Computed values

ZnGa2PoTe3 [Cm] by SCAN0 (remark: doubtful: it includes the strain energy of another functional's geometry) → formation energy referenced to the Fmm2 phases of ZnGa2Po4 and ZnGa2Te4 0.743 meV per atom
BaRhPdSb2 [P4/nmm, #129] by r2SCAN → volume 23.8 Å^3/atom
MgB7 [Imma, #74], Ga substituting for B (GaB) (site 5 of 5), 1 in 56 by GW (G0W0 from r²SCAN) → theoretical width of the largest electronic gap close to EF 1.860 eV, theoretical occupied-unoccupied gap 1.860 eV [measured: undoped MgB7 (Imma): band gap 1.9 eV (single crystal, UV-vis spectroscopy)]
LaBi3, (100) film, about 9 Å thick ({110} on the underlying tetragonal axes) by r2SCAN → WF 3.67 eV
ZrTa5Ru6 [P2/m], (001) surface, 20.4 Å film by r2SCAN → WF 4.67 eV
BaSr2Mn2Si4O14 [C2, #5], neutral Mn vacancy (VMn) (4-fold site), 46-atom cell by HSE06 → theoretical width of the largest electronic gap close to EF 2.334 eV, theoretical occupied-unoccupied gap 2.334 eV, net spin magnetic moment per cell 9 μB, maximum atom-resolved spin moment 3.444 μB
MgZrN2 [I41/amd], (110) surface, 7.9 Å film by HISS → theoretical Eg^dir 2.222 eV
SrPdAuAs2, (100) film, about 9 Å thick (on the ordered crystal's own axes), with Cd for the outermost Au by HISS+SOC → mean density of states in a window of roughly ±0.2 eV centred on EF 0.251 states/eV per atom
MgCdZnSe3 [Imm2, #44], neutral Cd vacancy (VCd), 30-atom cell by HSE06 → theoretical width of the largest electronic gap close to EF 1.893 eV, net spin magnetic moment per cell 2 μB, maximum atom-resolved spin moment 0.233 μB
RbMgSbBr6 [P312, #149] by HSEsol → theoretical electronic band gap 3.75 eV
AlN [P42/mnm, #136], In substituting for Al (InAl), 1 in 32 by r2SCAN → substitution energy E_sub 3.68 eV
Fe3Al(0001) surface [P63/mmc, #194], 10.3 Å film by r2SCAN → mean density of states in a window of roughly ±0.2 eV centred on EF 0.682 states/eV per atom, electron spin polarization in an energy window around EF -50.19 %, maximum atom-resolved spin moment 2.852 μB
cubic Mg2Si, Bi substituting for Si (BiSi), 1 in 16 by PBEsol → theoretical occupied-unoccupied gap 0.000 eV
PdGa3(100) surface [Cmcm, #63], 6.8 Å film by HSE06 (remark: doubtful) → mean density of states in a window of roughly ±0.2 eV centred on EF 0.244 states/eV per atom
Ta3Ni [Pm-3n, #223] by PBEsol → mean density of states in a window of roughly ±0.4 eV centred on EF 1.015 states/eV per atom
Sc3PdGa2 [P4/mmm, #123] by PBEsol → ΔHf -0.74 eV/atom
Cs2CuMnCl6 [I4/mmm], (100) surface, 7.2 Å film by r2SCAN → maximum atom-resolved spin moment 3.988 μB
GeP [R3m, #160], two-dimensional crystal, 2 layers by HSE12 → theoretical electronic band gap 1.56 eV [measured: bulk GeP (C2/m): band gap 0.9 eV]
Ti4Ni2Al5 [P2/m, #10] by PBEsol → volume 15.1 Å^3/atom
Pt4In [I4/m, #87] by LDA (remark: doubtful: it includes the strain energy of another functional's geometry) → ΔHf -0.23 eV/atom
Cu2HgSnS2Se2 [C2, #5], Br substituting for S (BrS), 1 in 8 by PBEsol → theoretical occupied-unoccupied gap 0.000 eV
V3C2 [R-3c], neutral H interstitial, 40-atom cell by HISS → mean density of states in a window of roughly ±0.4 eV centred on EF 0.378 states/eV per atom
RhAl2 [Fm-3m, #225] by PBEsol+DMFT → theoretical electronic band gap 0.00 eV
YAlN2 [P-4m2, #115], neutral Y vacancy (VY), 32-atom cell by DD-RSH-CAM → theoretical width of the largest electronic gap close to EF 1.186 eV, theoretical occupied-unoccupied gap 1.186 eV, net spin magnetic moment per cell 3 μB, maximum atom-resolved spin moment 0.603 μB